Simulation summary

BaTiSe3 (P4mm, no. 99); HISS; volume 25.7 Å³ per atom
Mg3Zr (P4/mmm); r²SCAN; elastic constant C13 41.96 GPa; elastic constant C33 67.37 GPa; elastic constant C44 64.32 GPa; Poisson's ratio (Hill average) 0.237; longitudinal speed of sound in a polycrystal 5.672 km/s; transverse speed of sound in a polycrystal 3.328 km/s
Li2TlCl3 (Immm, no. 71); r2SCAN0; calculated smallest direct gap 5.960 eV
herzenbergite (SnS), at 3 GPa; GGA-PBEsol; volume 22.0 Å³ per atom [lab value: SnS (Pnma) at ambient pressure: volume 24.19 Å³/atom (diffraction)]
AgHTe (P21/m, no. 11), constrained to the NaHTe lattice; r2SCAN50+SOC; calculated smallest direct gap 3.755 eV
Ge4MgSSe4 (R3m); r²SCAN; calculated smallest direct gap 1.400 eV
InBiO4 (Cmmm, no. 65), -0.75% (001) biaxial strain; GGA-PBEsol (remark: doubtful); lowest optical phonon at the zone centre (negative if imaginary) 45.75 cm⁻¹
MnTe (Cmc21, no. 36), +2.4% uniaxial deformation along [100]; optB88-vdW+U; calculated band gap 2.26 eV [lab value: unstrained MnTe (NiAs type, P63/mmc): band gap 1.27 eV]
NaIn2I3 (Immm, no. 71), -4.5% (010) biaxial strain; LDA; volume 32.6 Å³ per atom
NiSiGe (Pmn21, no. 31), constrained to the PtSiGe lattice; PBEsol+DMFT; largest lasting moment of a d shell in the paramagnet 0.051 μB; largest instantaneous moment of a d shell 1.005 μB; mass enhancement of the quasiparticles 1.106
Ga4PAs2Sb (Pmm2, no. 25); HSE06; calculated band gap 1.04 eV
In2Al2NP3 (Pmm2), +3% uniaxial strain along [010], other dimensions held; r2SCAN+SOC; energy relative to the unstrained cell 9.423 meV/atom; uniaxial stress, positive in tension 4.891 GPa
SnPbGe3Si3 (Pm), -0.8% biaxial strain in the (001) plane; GGA-PBEsol; longest distance from Ge to its first shell of neighbours 2.644 Å; strain normal to the (001) plane 0.427 %
Hf3N4 (Pnma, no. 62); r²SCAN; lowest optical phonon at the zone centre (negative if imaginary) 46.13 cm⁻¹
chalcopyrite BeSiN2 (I-42d, no. 122); HISS; lowest optical phonon at the zone centre (negative if imaginary) 473.6 cm⁻¹
Ti6Zn2C (P-62m); MACE-MPA-0 (machine-learned potential); volume 14.7 Å³ per atom
Ga2PN (P4/mmm, no. 123), +2.4% biaxial strain parallel to (001), zero out-of-plane strain; r²SCAN; mean distance to the nearest neighbour 2.364 Å; shortest distance from P to its first shell of neighbours 2.364 Å; longest distance from P to its first shell of neighbours 2.430 Å
Cs3RbNi2O4 (Amm2); HSE06; net moment 0.40 μB per atom
Mg4TeSe3 (P-43m); LDA; bulk modulus 48 GPa
GaVO4 (I-4, no. 82); HSE06 (remark: doubtful: two programs disagree under PBEsol); volume 20.8 Å³ per atom
Ba4Ge3O10 (I4/mmm, no. 139), -1.5% uniaxial deformation along [110]; PET-MAD-S 1.6+D3(BJ) (machine-learned potential); lowest optical phonon at the zone centre (negative if imaginary) 68.09 cm⁻¹
MgMnPt2 (Pmmm, no. 47), at 4.5 GPa; PBEsol+SOC; density of states within about 0.4 eV of the Fermi level 0.390 states/eV per atom; largest spin moment on one atom 3.768 μB; largest orbital moment on one atom, in size 0.031 μB
WAl5 (P6322, no. 182); r²SCAN; lattice constant a 4.869 Å; lattice constant c 8.833 Å; density 5.838 g/cm³; mean distance to the nearest neighbour 2.738 Å [lab value: WAl5 (δ, hexagonal MoAl5-type): density 5.71 g/cm³ (X-ray)]
TiCu2Zn (F-43m, no. 216); HSE06; calculated band gap 0.00 eV
Ba2HfZrO6 (P4/mmm, no. 123); HSE06; calculated smallest direct gap 4.917 eV
RbBiSTe (R3m, no. 160); r²SCAN; volume 33.7 Å³ per atom
Cs2SrPb2Se4 (C2/m, no. 12); optPBE-vdW; hole mass (harmonic mean over directions) 1.190 m_e
WTa2S2Se4 (Cm); LDA; density of states within about 0.2 eV of the Fermi level 0.235 states/eV per atom
CsLiS (R-3m, no. 166); mBEEF; energy of formation -1.17 eV per atom
YZrIr2Al (I-4m2, no. 119), -2.4% uniaxial deformation along [001]; HSEsol+SOC; calculated band gap 0.00 eV
NbBrCl (P3m1, no. 156); r2SCAN+D3(BJ) (remark: doubtful: the cells may be in different spin or electronic states, so their differences needn't come from the stated change); volume 21.0 Å³ per atom
LiSr2AsO (P4/mmm, no. 123); LDA; volume 20.0 Å³ per atom